First-principles data

tetragonal BaTiO₃
functional: r2SCANh
energy of formation: -3.43 eV per atom
experimental value: formation enthalpy -1659.8 kJ/mol (298 K)

RbSn2Br5 (I4/mcm)
functional: MS2
lattice constant a: 8.355 Å
lattice constant c: 15.082 Å
experimental value: a = 8.433, c = 14.735 Å (tetragonal, (NH4)Pb2Br5 type, 295 K, neutron powder diffraction)

K2Ce(PO4)2 (I41/amd)
functional: HSEsol
calculated band gap: 3.44 eV
experimental value: K2Ce(PO4)2 (P21/c): band gap 2.46 eV (optical absorption)

Pb3Bi(PO4)3 (Cc)
functional: r2SCAN+rVV10
cohesive energy: 5.10 eV per atom

VMoO₅ (P4/n, tetragonal)
functional: SCAN
remark: in its own antiferromagnetic order
net moment: 0.00 μB per atom

HoCoO3 (Pnma)
functional: r2SCAN0
volume: 9.9 Å³ per atom
experimental value: volume 10.27 Å³/atom (diffraction)

orthorhombic bixbyite Mn₂O₃
functional: SCAN
remark: in its own antiferromagnetic order
net moment: 0.00 μB per atom

SrFe₂As₂ (I4/mmm, tetragonal)
functional: DFT-HSE06
calculated least direct gap: 0.72 eV

AlB2-type TiB2 (P6/mmm)
functional: optB86b-vdW
energy of formation: -1.10 eV per atom
experimental value: formation enthalpy -71 kcal/mol, or -1.03 eV/atom (C32, hexagonal)

Tl₄PbTe₃ (I4/mcm, tetragonal)
functional: DFT-PBE
energy of formation: -0.33 eV per atom

fluorite-type SrF₂
functional: revPBE
electronic permittivity: 2.17
experimental value: electronic permittivity 2.07 (fluorite, 80 K)

Ba2HgS5 (Pnma)
functional: DFT-r2SCAN
cohesive energy: 3.78 eV per atom

stibnite (Sb₂S₃)
functional: r2SCAN+D3
volume: 24.6 Å³ per atom
experimental value: volume 24.30 Å³/atom (diffraction)

perovskite BaZrS₃
functional: HSE06+D3
lattice constant a: 7.025 Å
lattice constant b: 9.880 Å
lattice constant c: 6.905 Å
experimental value: a = 7.064, b = 9.984, c = 7.022 Å (powder X-ray diffraction, on the paper's own axes)

MgAl₂O₄ spinel (Fd3̄m, cubic)
functional: r2SCAN+rVV10
cohesive energy: 6.26 eV per atom
experimental value: cohesive energy 6.101 eV per atom

MgBr₂ (P3̄m1, trigonal)
functional: DFT-PBE
lattice constant a: 3.882 Å
lattice constant c: 7.220 Å
experimental value: a = 3.81, c = 6.26 Å (CdI2 type)

tetragonal BaMoO₄, on the r2SCAN structure
functional: r2SCAN with independent particles and HSE06's gap
electronic permittivity: 3.76

almandine (Fe₃Al₂Si₃O₁₂)
functional: DFT-r2SCAN
volume: 9.6 Å³ per atom
experimental value: volume 9.51 Å³/atom (diffraction)

1T-ZrSe₂ (P3̄m1, trigonal)
functional: DFT-HSE06
volume: 28.2 Å³ per atom

rock-salt AgCl
functional: revPBE
energy of formation: -0.40 eV per atom
experimental value: formation enthalpy -127 kJ/mol, or -0.6581 eV/atom (cubic, 298 K)

CuFeS2 (I-42d)
functional: r2SCAN+D4
remark: the highest polar mode's
TO phonon at Γ: 368 cm⁻¹

body-centered tetragonal In
functional: optB88-vdW
volume: 27.6 Å³ per atom
experimental value: volume 25.49 Å³/atom (diffraction)

BaNd₂Ti₃O₁₀ (P2₁/m, monoclinic)
functional: PBE+D3
remark: of the electrons alone, at long wavelengths
refractive index: 2.32
birefringence: 0.116

rutile ZnF₂
functional: DFT-PBE
remark: without LO-TO splitting
top optical phonon: 480 cm⁻¹
experimental value: highest zone-centre phonon 522 cm⁻¹ (polarized Raman scattering at room temperature)

AsSeI (P2₁/c, monoclinic), on the r2SCAN+rVV10 structure
functional: PBE0
remark: it relaxed far from the starting structure
calculated least direct gap: 2.78 eV

spinel ZnFe2O4 (Fd-3m)
functional: BLYP
elastic constant C33: 195 GPa
elastic constant C44: 76.5 GPa
elastic constant C66: 76.5 GPa
experimental value: C44 75.9 GPa (single crystal, 0 K, ultrasound velocity)

α-As2Te3 (C2/m)
functional: BLYP
remark: it relaxed far from the starting structure; from a calculation that gave no moduli
elastic constant C11: 0.0 GPa
elastic constant C12: 0.0 GPa
elastic constant C13: 0.1 GPa
elastic constant C33: 6.8 GPa
elastic constant C44: 6.0 GPa
elastic constant C66: 0.0 GPa

Sr₂SnS₃F₂ (Pnma, orthorhombic)
functional: DFT-HSE06
calculated band gap: 3.28 eV
experimental value: Sr2SnS3F2 (orthorhombic): band gap 3.06 eV

ferroelectric NaNO₂
functional: r2SCAN+D3
volume: 12.7 Å³ per atom
experimental value: volume 13.83 Å³/atom (diffraction)

Ag₂WO₄ (Pnn2, orthorhombic)
functional: AM05
remark: without LO-TO splitting
top optical phonon: 871 cm⁻¹
experimental value: Ag2WO4 (Fd-3m): highest zone-centre phonon 912 cm⁻¹ (powder, micro-Raman)

Heusler Pd₂TiSn (Fm3̄m, cubic)
functional: PET-MAD (a learned potential that was trained on r2SCAN), at its own relaxed structure and not DFT's
volume: 16.6 Å³ per atom

9R-BaRuO₃
functional: DFT-r2SCAN
spin moment of Ru: 0.87 μB